DFT results

compound, symmetry, functional, remark, formation enthalpy [eV atom⁻¹], lab value
C10H7P3, #2, MS0, doubtful: it includes the strain energy of another functional's geometry, 0.1, -
Co2NiIrAl4, Pmm2, DFT-PBEsol, -, -0.7, -
CuNCO, Pm, RPA@r2SCAN, doubtful: it includes the strain energy of another functional's geometry, 0.5, -
Au1 Mg1 Zr1, #129, rev-vdW-DF2, -, -0.5, -
Ag1 Pt2, #63, RPA@r2SCAN, -, 0.0, -
Cd2 Mg1 Te4 Zn1, #111, hybrid DFT (HSE06), -, -0.7, -
Bi2 Ge3 Te6, #166, r2SCAN+rVV10, -, -0.1, "formation enthalpy = -266.9 kJ/mol, or -0.2515 eV/atom (powder, 298 K, EMF of concentration cells)"
Au2 Hg1 S3 Si1 Te1, #8, DFT (r2SCAN), doubtful: it includes the strain energy of another functional's geometry, -0.2, -
Ag2 S4 Sn1 Sr1, #23, PBEsol+SOC, doubtful: it includes the strain energy of another functional's geometry, -0.7, -
Ge2 Y1, #139, hybrid DFT (HSE06), doubtful: it includes the strain energy of another functional's geometry, -0.4, -
Y4CuZnGa2, R-3m, DFT-PBEsol, -, -0.5, -
W4S6TeSe, Pm, r2SCAN+rVV10, doubtful: it includes the strain energy of another functional's geometry, -0.8, -
Al1 In3 La12, #123, hybrid DFT (HSE06), -, -0.3, -
Ba1 S5 Sr4, #87, DFT-PBEsol, -, -2.2, -
In4 Se7 Sn1, #164, r2SCAN+rVV10, -, -0.6, -
Ga5 Ir1 La1, #123, PET-OMat-S (machine-learned potential), -, -0.6, -
Cu1 Hf1 In1 Pd1, #216, MS-PBEl, -, -0.5, -
Co4 Ge1 Si3 Ta2, #38, r2SCAN+rVV10, -, -0.3, -
Mo1 Ni1 Ta6 W4, #44, hybrid DFT (HSE06), -, -0.1, -
Bi1 Na2 Tl1, #59, hybrid DFT (HSE06), doubtful: it includes the strain energy of another functional's geometry, -0.3, -
Au1 Zn5, #11, PET-OMAD-S (machine-learned potential), doubtful: it relaxed to a cell whose proportions differ from the given one's by over 8%, -0.1, -
Ge1 In1 Li2 Sr1, #107, WC, doubtful: it includes the strain energy of another functional's geometry, -0.4, -
Bi1 Cr1 Sb1, #12, hybrid DFT (HSE06), doubtful: it includes the strain energy of another functional's geometry, 0.5, -
Au1 Ru4 Ta1, #216, RPA@PBEsol, doubtful: it includes the strain energy of another functional's geometry, 0.2, -
Cu7 Fe1, #225, DFT-PBEsol, not the ground state, 0.1, -
MnCu7, I4/mmm, MACE-MPA-0 (machine-learned potential), -, 0.1, -
Co3Al2B2, Cmmm, DFT (r2SCAN), -, -0.3, -
Be1 Hg3 S1 Te3, #160, DFT-PBEsol, -, -0.1, -
Bi1 La2 O4 Sb1 Te2, #38, SevenNet-l3i5 (machine-learned potential), -, -1.9, -
Co1 Ni1 Si2 Ti2, #160, LAK, doubtful: it includes the strain energy of another functional's geometry, -0.2, -
B1 C1 Co2 In2 Rh4, #139, SCAN, doubtful: it includes the strain energy of another functional's geometry, -0.2, -
C14H24Ge2, #12, r2SCAN+D3(BJ), doubtful: the cell isn't fully relaxed, -0.1, -